First-principles data

formula; space group; measured; method; remark; average volume per atom [A^3/atom]
rhombohedral SrCa3Pt2Pd; No. 160; -; r2SCAN+SOC; -; 25
monoclinic MgCd2ZnTeS3; No. 8; -; r2SCAN meta-GGA; -; 25
Fe2AsPSe2; P21; -; HSE06 hybrid DFT; -; 15
Zn2MgCdS3Se; Pm; -; r2SCAN meta-GGA; -; 22
tetragonal CoAg2Cu2; No. 139; -; MACE-MPA-0 (machine-learned potential); -; 14
tetragonal Ti2Mn2Co2SnGe; No. 115; -; r2SCAN+rVV10; -; 13
rhombohedral TiVSnS6; No. 146; -; r2SCAN+D3(BJ); -; 20
cubic InCuBi; No. 216; -; r2SCAN meta-GGA; -; 24
rhombohedral MgZr3; No. 166; -; EAM (force field); -; 23
monoclinic CdZn4STe4; No. 8; -; Stillinger-Weber (force field); -; 27
tetragonal ordered Nb2Se0.25S0.75; No. 107; -; GFN1-xTB (tight binding); doubtful: it relaxed to a cell whose proportions differ from the given one's by over 8%; 17
monoclinic ordered Ta0.5Nb0.5P; No. 6; -; DFT (PBEsol); -; 15
AlInSi2S6; P312; -; HSE06+D3; -; 21
triclinic In2Ga7BN10; No. 1; -; DFT (PBEsol); doubtful: it relaxed to a cell whose proportions differ from the given one's by over 8%; 11
triclinic ordered SiTe1.5S0.5; No. 1; -; r2SCAN+D3(BJ); -; 33
TaNb6Mo2; C2/m; -; DFT (PBEsol); -; 17
SrSi2-type BaSi2; -; BaSi2 (P-3m1): volume 25.20 Å³/atom (diffraction); r2SCAN meta-GGA; -; 25
orthorhombic CsRbPdS2; No. 44; -; HSE06 hybrid DFT; -; 28
rhombohedral PdPt3Te3Se5; No. 146; -; DFT (PBEsol); -; 21
tetragonal V4GaSi; No. 123; -; DFT (PBEsol); -; 13
orthorhombic CrSCl; No. 59; -; rVV10; -; 20
Al2Se2Te; Immm; -; HISS; -; 24
tetragonal Al3AsSb2; No. 119; -; PET-OMAD-S (machine-learned potential); -; 27
trigonal SrAl2H2; No. 164; volume 16.75 Å³/atom (diffraction); PET-MAD-S 1.6 (machine-learned potential); -; 17